[DFT (LDA)] Ge2SeTe in Cm (remark: doubtful: it includes the strain energy of another functional's geometry): energy of formation = -0.12 eV/atom
[DFT-PBEsol] Ba2TaSnO6 (barium tantalum tin oxide) in P4/mmm: energy of formation = -2.68 eV/atom
[MACE-MPA-0 (machine-learned potential)] Zr6CoAl2 in P-62m: energy of formation = -0.35 eV/atom
[r²SCAN+D3(BJ)] GaS (gallium sulfide) in R3m, isolated sheet, 1-layer (remark: doubtful: it includes the strain energy of another functional's geometry): energy of formation = -0.79 eV/atom
[PBE+D3(BJ)] rock-salt OZn in Fm-3m (remark: doubtful: it includes the strain energy of another functional's geometry): energy of formation = -1.34 eV/atom; vs expt.: OZn (wurtzite, P63mc): formation enthalpy -83.2 kcal/mol
[DFT-r2SCAN] S2Se2TiZr in Pm, isolated sheet, 1-layer (remark: doubtful: it includes the strain energy of another functional's geometry): energy of formation = -1.50 eV/atom
[DFT-PBEsol] wurtzite-derived N2SiZn: energy of formation = -0.93 eV/atom
[PET-MAD-S 1.6 (machine-learned potential)] ordered Ta0.75Nb0.25C in C2/m: energy of formation = -0.73 eV/atom
[DFT-PBE] In3S6Sb3SeTe2 in Cm (remark: doubtful: it includes the strain energy of another functional's geometry): energy of formation = -0.31 eV/atom
[r²SCAN+SOC] GaSTeTl in R3m, isolated sheet, 1-layer (remark: doubtful: it includes the strain energy of another functional's geometry): energy of formation = -0.28 eV/atom
[DFT-PBEsol] GeMg2O6Ti in R3: energy of formation = -2.61 eV/atom
[SevenNet-0+D3(BJ) (machine-learned potential)] B20 CoSi: energy of formation = -0.76 eV/atom; vs expt.: formation enthalpy -100 kJ/mol, or -0.52 eV/atom (298 K)
[DFT-PBE] ordered Sn0.25Ge0.375Si0.375 in P3m1: energy of formation = 0.10 eV/atom
[DFT-PBEsol] Cd3Hg3Se5Te in P3m1: energy of formation = -0.35 eV/atom
[DFT-PBEsol] CdMg3Zn2O6 (cadmium magnesium zinc oxide) in P1: energy of formation = -2.02 eV/atom
[DFT-PBEsol] IrPt2NiAl4 in Pmm2: energy of formation = -0.86 eV/atom
[DFT-r2SCAN] SrCaSn2O6 in Fm-3m (remark: doubtful: it includes the strain energy of another functional's geometry): energy of formation = -2.38 eV/atom
[DFT-PBEsol] CuPt-ordered In0.5Ga0.5P in R3m (remark: doubtful: it includes the strain energy of another functional's geometry): energy of formation = -0.26 eV/atom
[DFT-PBE] PbCaZr2O6 (lead calcium zirconium oxide) in I-42m: energy of formation = -2.86 eV/atom
[DFT-PBEsol] AsGa3In3Sb5 in Cm (remark: doubtful: it includes the strain energy of another functional's geometry): energy of formation = -0.11 eV/atom
[SevenNet-l3i5 (machine-learned potential)] NaLiSe in F-43m: energy of formation = -1.12 eV/atom
[rev-vdW-DF2] Mo3STe7W in P3m1: energy of formation = -0.27 eV/atom
[DFT-PBEsol] Na3LiH4 in Pm-3m: energy of formation = -0.23 eV/atom
[SevenNet-l3i5 (machine-learned potential)] Zr4Ni7Ge6 (zirconium nickel germanide) in Im-3m: energy of formation = -0.69 eV/atom
[PBE+D4] AlN in Fm-3m (remark: doubtful: it includes the strain energy of another functional's geometry): energy of formation = -1.47 eV/atom; vs expt.: AlN (P63mc): formation enthalpy -318 kJ/mol, or -1.65 eV/atom (298 K, Kubaschewski thermochemical tables)
[rev-vdW-DF2] Cr2SiTe6 in P-3m1: energy of formation = -0.08 eV/atom
[DFT-PBE] HfO8SiSn2 in Pmmm (remark: doubtful: it includes the strain energy of another functional's geometry): energy of formation = -2.20 eV/atom
[DFT-PBEsol] Fe-Co-Ni compound Fe2CoNi in Pmma: energy of formation = 0.01 eV/atom
[DFT-PBE] NbIrGe (niobium iridium germanide) in Pnma: energy of formation = -0.53 eV/atom
[DFT (LDA)] AlCl3 (aluminum chloride) in C2/m: energy of formation = -1.91 eV/atom; vs expt.: formation enthalpy -704.3 kJ/mol (298.15 K, evaluated thermochemical table)
[DFT-PBEsol] Co-Ag-Cu compound CoAg2Cu in Ama2: energy of formation = 0.30 eV/atom
[DFT-r2SCAN] AlInO5P in P1: energy of formation = -2.48 eV/atom